formula; space group; experimental value; theory; result
Cs2NaVCl6; Fm-3m; band gap = 2.64 eV (optical absorption); HSE06; calculated E_g (direct) 3.09 eV
Ba3BAsS7; Pnma; -; r2SCAN+rVV10; calculated E_g (direct) 1.76 eV
K2RhTe3O12; R-3m; -; HSE06; calculated E_g (direct) 1.85 eV
RuPSe; P21/c; -; GW (G₀W₀@r2SCAN); "calculated E_g (direct) 1.22 eV; quasiparticle renormalization factor Z at the VBM 0.76; quasi-particle pole strength at the conduction band bottom 0.74; calculated band gap including spin-orbit coupling 0.64 eV; calculated smallest same-k valence-to-conduction gap with SOC 1.22 eV"
Ca2YPaSb4; P2/m; -; HSE06; "calculated E_g (direct) 0.41 eV; calculated band gap including spin-orbit coupling 0.27 eV; calculated smallest same-k valence-to-conduction gap with SOC 0.27 eV"
Mn2OCl2; Fddd; -; HSE06; calculated E_g (direct) 3.95 eV
SrLaCuTe2Se; Cmcm; -; HSE06; "calculated E_g (direct) 1.80 eV; calculated band gap including spin-orbit coupling 1.20 eV; calculated smallest same-k valence-to-conduction gap with SOC 1.69 eV"
NaH3; C2/m; -; r2SCAN+rVV10; calculated E_g (direct) 4.21 eV
Sr2CdO2Br2; C2/m; -; HSE06; "calculated E_g (direct) 4.69 eV; calculated band gap including spin-orbit coupling 4.45 eV"
InIBr2; C2/m; -; HSE06; "calculated E_g (direct) 3.16 eV; calculated band gap including spin-orbit coupling 2.80 eV; calculated smallest same-k valence-to-conduction gap with SOC 3.01 eV"
C13H12N4O4; P21; -; HSE06; "calculated E_g (direct) 2.95 eV; calculated band gap including spin-orbit coupling 2.95 eV"
CdSnBrCl3; Cmcm; -; HSE06; "calculated E_g (direct) 3.30 eV; calculated band gap including spin-orbit coupling 3.20 eV; calculated smallest same-k valence-to-conduction gap with SOC 3.23 eV"
C5H4CaN2O5; P21/c; -; HSE06; "calculated E_g (direct) 3.74 eV; calculated band gap including spin-orbit coupling 3.73 eV"
CsNi(SeO4)2; R-3; -; HSE06; calculated E_g (direct) 2.31 eV
Bi2Po2S; R-3m; -; HSE06; "calculated E_g (direct) 0.32 eV; calculated band gap including spin-orbit coupling 0.00 eV"
C20H15Br2NO; P-1; -; HSE06; "calculated E_g (direct) 3.23 eV; calculated band gap including spin-orbit coupling 3.16 eV"
AuGa5Te8; C2; -; r2SCAN+rVV10; "calculated E_g (direct) 0.22 eV; calculated band gap including spin-orbit coupling 0.09 eV"
Li5BrCl4; C2/m; -; r2SCAN; calculated E_g (direct) 6.49 eV
Cs2CeY2S6; C2/m; -; HSE06; "calculated E_g (direct) 2.60 eV; calculated band gap including spin-orbit coupling 2.49 eV"
Na5VCl8; Cmmm; -; HSE06; calculated E_g (direct) 3.05 eV
NaSbF6; Fm-3m; -; GW (G₀W₀@r2SCAN); "calculated E_g (direct) 11.08 eV; quasiparticle renormalization factor Z at the VBM 0.81; quasi-particle pole strength at the conduction band bottom 0.89; calculated band gap including spin-orbit coupling 11.07 eV; calculated smallest same-k valence-to-conduction gap with SOC 11.07 eV"
C12H13CdNO6S2; P21; -; HSE06; "calculated E_g (direct) 4.96 eV; calculated band gap including spin-orbit coupling 4.96 eV"
RbKBa2Br6; R3; -; HSE06; "calculated E_g (direct) 5.73 eV; calculated band gap including spin-orbit coupling 5.57 eV; calculated smallest same-k valence-to-conduction gap with SOC 5.57 eV"
AgGaGe2O6; C2/c; -; HSE06; "calculated E_g (direct) 2.91 eV; calculated band gap including spin-orbit coupling 2.71 eV"